crystal & space group & system & measured & theory & remark & calculated E$_{gap}$ [eV] \\
\hline
Sr$_2$ZrSnO$_6$ & No. 83 & - & - & HSE06 & - & 5.1 \\
ferroelectric LiNbO$_3$ & No. 161 & - & optical gap = 3.8 eV (single crystal, onset of fundamental absorption, approximate) & GW (G₀W₀@PBEsol) & - & 5.2 \\
B2NSb & Cmm2 & - & - & r²SCAN+D3(BJ) & - & 0.0 \\
BaSeTe & No. 9 & - & - & GLLB-SC & - & 1.1 \\
Ti$_3$VSi$_4$ & No. 6 & 20 GPa & - & PBEsol & - & 0.0 \\
2H-SiGe & - & biaxial ε$_∥$ = -2.4%, (11-20) plane & Si0.5Ge0.5 (alloy, amorphous): optical gap = 1.43 eV (film, hydrogenated a-Si,Ge:H, about 50 at.% Ge, magnetron sputtered, Tauc plot) & LAK & - & 0.5 \\
CdHgTe$_2$ & No. 156 & biaxial ε$_∥$ = +0.5%, (0001) plane & - & PBE & - & 0.0 \\
InS & - & 2D slab & - & HSE06@PBE & - & 2.4 \\
CoNiSi4 & R-3m & -1.5% uniaxial strain along [0001] & - & PW91 & - & 0.0 \\
In3PAs2 & Imm2 & - & In3PAs2 (alloy, F-43m): band gap = 0.7 eV (0 K, transmission edge and photoluminescence) & r2SCAN & - & 0.4 \\
KScTi$_2$O$_6$ & No. 123 & - & - & HSE06 & - & 2.8 \\
NbW$_2$Mo$_3$C$_6$ & No. 156 & - & - & WC & - & 0.0 \\
GdNbO4 & Cmmm & - & GdNbO4 (monoclinic fergusonite, C2/c): band gap = 4.93 eV (powder, UV-vis diffuse reflectance) & PBE & - & 2.1 \\
Mo$_3$CrN$_4$ & No. 12 & 5 GPa & - & PBEsol & - & 0.0 \\
Ru$_4$GeSi$_3$ & No. 4 & - & - & HSE06 & doubtful: the step to a band edge, which was taken from another method's bands, may not hold here & 0.6 \\
SrHfO$_3$ & No. 160 & 10 GPa & SrHfO3 (cubic perovskite, Pm-3m) at ambient pressure: band gap = 6.1 eV & LDA & - & 3.7 \\
GaAl3N4 & P3m1 & +0.8% uniaxial strain along [0001] & Al0.75Ga0.25N (alloy, wurtzite, P63mc): band gap = 5.25 eV (film, 300 K, deep-UV photoluminescence) & HSE06@PBE & - & 4.6 \\
HfMoS$_2$Te$_2$ & No. 156 & biaxial ε$_∥$ = -1.6%, (0001) plane & - & LDA & - & 0.0 \\
rock salt AgCl & - & [001] axis strained uniaxially by -1.5% & unstrained AgCl (rock-salt, Fm-3m): band gap = 3.3 eV (indirect) & r²SCAN+D4 & - & 1.4 \\
Al$_2$SeS & No. 156 & keeping the Ga$_2$SeS lattice & - & HSE06@PBE & - & 1.8 \\
Sn4S7Se & P3m1 & +2.4% biaxial strain in the (0001) plane, other dimensions held & - & PBE+D3(BJ) & - & 0.9 \\
GaBP$_2$ & No. 156 & [0001] axis strained uniaxially by +1% & - & HSE06@PBE & - & 1.0 \\
Ba3HfTi2O9 & Pmm2 & +1.6% biaxial strain in the (001) plane & - & PBE0 & - & 4.3 \\
AuAg$_2$Sn$_3$ & No. 42 & [100] axis strained uniaxially by -3% & - & MS2 & - & 0.0 \\